Compound & Space group & System & Functional & Remark & E$_f$ [eV/atom] & experiment \\
\hline
Fe$_2$Ni$_3$Al$_3$ & Amm2 & - & hybrid DFT (HSE06) & doubtful: it includes the strain energy of another functional's geometry & -0.47 & - \\
Ni$_2$CuAl & I4/mmm & - & DFT-PBEsol & - & -0.40 & Ni2CuAl (alloy, Pm-3m): formation enthalpy = -155.6 kJ/mol (high-temperature direct reaction calorimetry) \\
NiAuSn$_2$ & Pmmn & - & DFT (LDA) & doubtful: it includes the strain energy of another functional's geometry & -0.21 & - \\
TiSnS$_3$Se & Cm & - & HSE06+D3(BJ) & doubtful: it includes the strain energy of another functional's geometry & -0.95 & - \\
NaHF$_2$ & Pnnm & - & SCAN+rVV10 & doubtful: it includes the strain energy of another functional's geometry & -2.42 & NaHF2 (R-3m): formation enthalpy = -920.5 kJ/mol (298.15 K, evaluated thermochemical table) \\
TlSbO$_4$ & Cmmm & - & WC & doubtful: it includes the strain energy of another functional's geometry & -1.11 & - \\
MgCd5Y8Ag2 & I4/mmm & - & SG4 & doubtful: it includes the strain energy of another functional's geometry & -0.32 & - \\
Sr$_4$Ca$_4$Si$_3$Ge & I4mm & - & optPBE-vdW & - & -0.51 & - \\
ordered Hf$_{0.25}$Zr$_{0.75}$O$_2$ & P422 & - & MACE-MPA-0 (machine-learned potential) & - & -3.52 & - \\
LaAlGeO5 & C2/c & - & DFT (r2SCAN) & - & -2.99 & - \\
Si$_2$C & I4$_1$/amd & - & DFT-PBEsol & - & 0.17 & - \\
Hf5ZrAlAs2 & Amm2 & - & LAK & doubtful: it includes the strain energy of another functional's geometry & -0.62 & - \\
In$_4$Al$_2$B$_2$Sb$_7$As & Imm2 & - & MACE-MPA-0 (machine-learned potential) & - & 0.13 & - \\
DyAl$_2$Si$_2$ & P$\bar{3}$m1 & - & DFT (r2SCAN) & not the ground state & -0.44 & - \\
Pd4Pt5 & I4/mmm & - & PET-OMat-S (machine-learned potential) & - & -0.03 & - \\
MgCd3SeTe3 & P3m1 & - & DFT (r2SCAN) & - & -0.72 & - \\
SrIn$_8$ & I4/mmm & - & PET-OMAD-S (machine-learned potential) & doubtful: it relaxed to a cell whose proportions differ from the given one's by over 8% & -0.15 & - \\
Ca$_2$CdO$_3$ & P$\bar{3}$m1 & - & MACE-MPA-0 (machine-learned potential) & - & -2.47 & - \\
ullmannite-type IrSbSe & P213 & - & hybrid DFT (HSE06) & - & -0.68 & - \\
TaW3Se6Te2 & Pmm2 & - & optB88-vdW & doubtful: it includes the strain energy of another functional's geometry & -0.44 & - \\
CrB-type YGe & - & - & MACE-MPA-0 (machine-learned potential) & - & -0.91 & - \\
SrNiH$_6$ & R$\bar{3}$m & - & DFT-PBEsol & - & -0.32 & - \\
YSiTe3 & P-31m & - & r2SCAN+D3(BJ) & - & -0.92 & - \\
SrAu$_2$Zn$_2$ & I4/mmm & - & SevenNet-0 (machine-learned potential) & - & -0.55 & - \\
Re$_2$S$_3$Se & P$\bar{1}$ & - & MACE-MPA-0+D3(BJ) (machine-learned potential) & - & -0.61 & - \\
PbSnS$_2$ & P$\bar{3}$m1 & - & r2SCAN+rVV10+SOC & doubtful: it includes the strain energy of another functional's geometry & -0.55 & - \\
W$_3$Ni$_2$N & P4$_1$32 & - & DFT (r2SCAN) & - & -0.19 & - \\
ScCr$_2$Ga$_4$ & I4/mmm & - & DFT-PBEsol & - & -0.30 & - \\
Ni$_2$Ga$_2$Al & P$\bar{3}$m1 & - & hybrid DFT (HSE06) & doubtful: it includes the strain energy of another functional's geometry & -0.56 & - \\
YAgAl & P-6m2 & - & r2SCAN+D3(BJ)-ATM & - & -0.45 & - \\
HfNbSn$_2$S$_8$ & Pm & nanosheet, 1 layer thick & MACE-MPA-0 (machine-learned potential) & doubtful: it includes the strain energy of another functional's geometry & -0.79 & - \\
Ti$_2$Mo$_3$ & R$\bar{3}$m & - & DFT (LDA) & doubtful: it includes the strain energy of another functional's geometry & -0.17 & - \\